DFT results

According to MACE-MPA-0 (machine-learned potential), InGa2N3 (Imm2) has an E_f of -0.32 eV per atom.

At the PBE+D3(BJ) level, WPtTe₄ (P2₁/m, no. 11) shows an E_f of -0.13 eV per atom.

At the PBE level, a S_Se[0] center in Pb₄SSeTe₂ (Pmm2, no. 25) (supercell size: 32 atoms) shows a calculated width of the largest electronic gap close to EF of 0.430 eV and a calculated HOMO-LUMO energy gap ΔEHL of 0.430 eV.

According to LDA, ZrTiN2 (R-3m) has a density of states N(E) averaged over approximately EF ± 0.4 eV of 0.382 states/eV per atom.

According to PBEsol, WCrN₂ (R3, no. 146) has an average volume per atom of 9.0 Å³ per atom.

According to PBEsol, a V_Te[0] center in CdI2-type palladium ditelluride (27-atom cell, Te-rich growth conditions) has an energy of formation of 1.75 eV.

According to SevenNet-l3i5 (machine-learned potential), Li2TaNbO6 (Fm-3m) has an E_f of -2.44 eV per atom.

At the PBE level, the rutile-type iridium(IV) oxide(100) surface (6.8 Å thin film) shows a density of states N(E) averaged over approximately EF ± 0.2 eV of 0.818 states/eV per atom.

According to Tersoff (force field), the CSi₃(112̄0) surface (R3m, no. 160) (8.2 Å thin film) has a γ_surf of 1.15 J/m2.

According to r2SCAN, Mn substituting for Cu in delafossite CuAlO2 (R-3m) (1 in 7) has a unit-cell parameter a of 2.845 Å, a length of lattice vector c of 17.09 Å, an avg. dopant–NN distance (2 neighbors) of 1.908 Å and a relative variation of the volume per atom of 0.839 %.

According to r²SCAN+rVV10, an I_Sn[0] center in Cs₂SnBrI₅ (I4mm, no. 107) (supercell size: 36 atoms) has a calculated width of the largest electronic gap close to EF of 0.772 eV and a calculated HOMO-LUMO energy gap ΔEHL of 0.000 eV. Experiment gives Cs2SnBrI5 (alloy, Fm-3m) a band gap of 1.38 eV (film, optical absorption edge).

At the LDA level, Ga₂Al₂Sb₃P (P3m1, no. 156) (remark: doubtful: it includes the strain energy of another functional's geometry) shows an E_f of -0.18 eV per atom.

According to PW91, the (010) surface of GaAlS3 (Cc) (6.4 Å film) has an E_vac − E_VBM of 5.86 eV.

At the PBEsol level, ZnSiO3 (Imm2) shows a calculated width of the largest electronic gap close to EF of 2.538 eV and a calculated HOMO-LUMO energy gap ΔEHL of 2.538 eV.

At the PBE level, the (11-20) surface of WTi3C4 (R-3m) (7.7 Å film) shows a WF of 4.02 eV.

At the r2SCAN level, the Ga₂AlSbAs₂(100) surface (I4̄m2, no. 119) (8.2 Å thin film) shows a γ_surf of 0.67 J/m2.

At the r2SCAN level, rock-salt SnS (Fm-3m) shows a maximum phonon frequency at Γ (simulation cell) of 103.7 cm-1.

At the PBEsol level, the W₂MoSi₆(001) surface (C222, no. 21) (6.6 Å thin film) shows a WF of 4.35 eV.

At the PBE level, the InGaO₃(0001) surface (R3̄, no. 148) (14.1 Å thin film) shows a calculated smallest valence-to-conduction band gap at the same k-point of 1.828 eV. In the lab, bulk InGaO3 (β-Ga2O3 type, C2/m) shows a band gap of 3.3 eV (approximate).

At the r²SCAN+rVV10 level, an O_N center (site 1 of 3) in ordered Hf₀.₂Zr₀.₈N (C2/m, no. 12) (1 out of 15) shows a density of states N(E) averaged over approximately EF ± 0.4 eV of 0.321 states/eV per atom.

According to PET-OMat-S (machine-learned potential), ordered W₀.₅Mo₀.₅Sb (P6̄m2, no. 187) has an E_f of 0.50 eV per atom.

At the MACE-MPA-0 (machine-learned potential) level, MoPb₂ (P6₄22, no. 181) shows a bulk modulus B0 of 71 GPa.

According to r²SCAN+rVV10, a Sb_Mo center in NbMoS₂Se₂ (P6̄m2, no. 187) (1 out of 4) (remark: doubtful: the cells may differ in a second way, such as a distortion that only some of them made, so their differences needn't come from the stated change) has a density of states N(E) averaged over approximately EF ± 0.4 eV of 0.506 states/eV per atom.

According to PBEsol+D3(BJ), an atomically thin sheet of ordered GaTe₀.₂₅Se₀.₇₅ (P2/m, no. 10) (number of layers: 1) (remark: doubtful) has an E_vac − E_VBM of 5.32 eV.

At the PBEsol level, the ZrMoTe₈(100) surface (P422, no. 89) (6.5 Å thin film) shows a WF of 4.66 eV.

At the PBEsol level, the CuPt-type In₀.₅Ga₀.₅P(112̄0) surface (6.1 Å thin film) shows an E_vac − E_VBM of 5.36 eV.

According to PBE, an In_Sn center in SnGeSTe (R3m, no. 160) (1 out of 7) has a substitution energy of 0.26 eV.

At the MACE-MPA-0 (machine-learned potential) level, ordered Nb₃Al₀.₅In₀.₅ (Pm3̄, no. 200) (remark: doubtful: the cell and its end members may not have kept one structure) shows a mixing energy relative to Nb₃Al and Nb₃In in the Pm3̄n structure of 0.334 meV/atom.

According to PBE, TiMoC (P3m1, no. 156) has a unit-cell parameter a of 3.015 Å, a length of lattice vector c of 4.822 Å, a density ρ of 6.817 g/cm^3, an average nearest-neighbor distance of 2.119 Å and a minimum interatomic distance of 2.115 Å.

At the r2SCAN level, a neutral Br-on-Cl antisite in Na6O2BrCl (Fm-3m) (40-atom cell, from the pure elements) shows an energy of formation of 0.20 eV.

At the vdW-DF-cx level, a Hf_Ta center (site 3 of 3) in Ta₆NbC₇ (Immm, no. 71) (with 16.7% hafnium) shows a density of states N(E) averaged over approximately EF ± 0.4 eV of 0.311 states/eV per atom.

According to SCAN, the ordered Cd₀.₅Mg₀.₅S(112̄0) surface (P3m1, no. 156) (8.2 Å thin film) (remark: doubtful: it includes the strain energy of another functional's geometry) has a γ_surf of 0.54 J/m2.